Calculated properties

In the lab, Cu (Fm-3m) shows a volume of 11.79 Å³/atom (293 K, diffraction). At the DFT (PBEsol) level, Cu (space group Fm-3m) shows a volume of 11.3 Å3/atom.
At the PBE+D3(BJ) level, WSeTe (space group P63mc, No. 186) (+1% uniaxial strain along [11-20]) shows a volume of 22.1 Å3/atom.
According to DFT-LDA, CsCaH3 (space group Pm-3m) (+2% biaxial strain in the (111) plane) has a volume of 18.4 Å3/atom.
At the MACE-MPA-0 (machine-learned potential) level, HfTiO4 (space group P-4m2) (at 20 GPa) shows a volume of 9.6 Å3/atom.
According to MEAM (force field), Fe3Mn (space group R-3m, No. 166) (-0.5% biaxial strain in the (11-20) plane) has a volume of 11.8 Å3/atom.
At the DFT (PBEsol) level, SnGe4SeTe4 (space group Cm, No. 8) (+1% biaxial strain in the (010) plane) shows a volume of 26.5 Å3/atom.
At the rigid-ion Morse (force field) level, Zn3MgO4 (space group P3m1, No. 156) (-0.8% biaxial strain in the (0001) plane) shows a volume of 11.7 Å3/atom.
At the rigid-ion Morse (force field) level, Ba2SrTi3O9 (space group P4/mmm) (-1.5% uniaxial strain along [100]) shows a volume of 12.5 Å3/atom.